Computed values

hexagonal-diamond Ge | PET-OMat-S (machine-learned potential) | volume 24.0 Å³/atom; vs experiment: Ge (Fd-3m): volume 22.64 Å³/atom (298 K, diffraction)
Pt<sub>2</sub>Si<sub>3</sub>(0001) surface [P6<sub>3</sub>/mmc], 18.1 Å thick layer | DFT-r2SCAN | work function 4.35 eV
CSi<sub>3</sub> [P3m1], B-on-Si substitution (next to 1 C), site fraction 1/27 | DFT-r2SCAN | lattice constant a 3.372 Å | lattice constant c 5.819 Å | mean distance from the doped site to its nearest neighbour 1.709 Å | change in volume per atom -2.606 %
Ta<sub>2</sub>AsP [Imm2], Sn-on-Ta substitution (next to 2 As and 4 P), site fraction 1/18 | DFT-PBE | lattice constant a 3.390 Å | lattice constant b 3.448 Å | lattice constant c 11.63 Å | mean distance from the doped site to its 6 nearest neighbours 2.719 Å | change in volume per atom 1.593 %
wurtzite InN [P63mc], (10-10) surface, 12.3 Å film | PET-OMat-S (machine-learned potential) | surface energy 1.19 J/m2
Bi<sub>3</sub>SbSe<sub>2</sub>Te<sub>4</sub> [Pm], nanosheet, 1-layer | PBE+D3(BJ) | cleavage energy 0.43 J/m2
SnPbTe<sub>2</sub> [R-3m] | SevenNet-l3i5 (machine-learned potential) | volume 34.2 Å³/atom
BN, Si substituting for B in a sheet, 25% Si | revPBE+D3(BJ) | net spin moment of the cell 1 μB | largest spin moment on one atom 0.099 μB
wurtzite ZnSe(10-10) surface [P6<sub>3</sub>mc], 10.3 Å thick layer | HSEsol | ionization energy 6.32 eV; vs experiment: ZnSe (F-43m): ionisation energy 6.76 eV
scheelite-type WPbO<sub>4</sub>(001) surface [I4<sub>1</sub>/a], 8.7 Å thick layer | DFT-PBE | ionization energy 7.25 eV
Ir2SbAsS2 [P21], (001) surface, 5.9 Å film | DFT (LDA) | ionization energy 5.12 eV
W<sub>4</sub>SeS<sub>7</sub> [R3m], nanosheet, 1-layer | HSE06@PBE (remark: doubtful) | electron affinity 3.47 eV
HfSi<sub>2</sub>N<sub>4</sub> [R3m] | DFT (LDA) (remark: doubtful: it includes the strain energy of another functional's geometry) | formation energy -1.54 eV/atom
CrSi<sub>2</sub>(110) surface [I4/mmm], 10.9 Å thick layer | DFT-PBEsol (remark: doubtful) | work function 4.29 eV; vs experiment: CrSi2 (C40, P6222): work function 3.9 eV
TiHfPb<sub>2</sub>O<sub>6</sub> [Pmm2], vanadium-on-Ti substitution, site fraction 1/4 | DFT-PBEsol | net spin moment of the cell 1 μB | largest spin moment on one atom 0.632 μB
wurtzite ZnTe(10-10) surface, 3.8 Å thick layer | RPBE+D3 (remark: doubtful: it includes the strain energy of another functional's geometry) | surface energy 0.31 J/m2; vs experiment: ZnTe (F-43m): surface energy 0.56 J/m² ((110) face, fracture energy, fracture experiments)
ZnCdTe<sub>2</sub>, (11-20) thin film, around 9 Å thick, {110} surface in the parent cubic setting | HSE06@PBE | calculated band gap 2.36 eV
TiZr<sub>2</sub>HfSi<sub>4</sub> [Pm] | DFT-PBE | formation energy -0.85 eV/atom
Ti<sub>2</sub>BC(100) surface [P2<sub>1</sub>/m], 4.4 Å thick layer | rev-vdW-DF2 | work function 3.47 eV
AgCuAl2 [P2/m], under +2.4% of biaxial strain in the (001) plane (on the ordered crystal's own axes) | DFT-PBE | density of states within about 0.4 eV of the Fermi level 0.325 states/eV per atom
GePbCSn(11-20) surface [R3m], 4.1 Å thick layer | PET-OMAD-S (machine-learned potential) | surface energy 0.60 J/m2
Zn<sub>4</sub>S<sub>2</sub>SeTe [Pm], neutral S on the Se site, cell size N<sub>atoms</sub> = 32 | DFT-PBE | mean outward shift of the defect site's first shell of neighbours -0.090 Å | largest shift of a host atom 0.095 Å
InNi<sub>2</sub>Zr<sub>2</sub> [P4/mbm] | DFT-PBE | density of states within about 0.2 eV of the Fermi level 0.664 states/eV per atom
Sc5InN6 [C2/m] | PET-MAD-S 1.6 (machine-learned potential) | volume 11.5 Å³/atom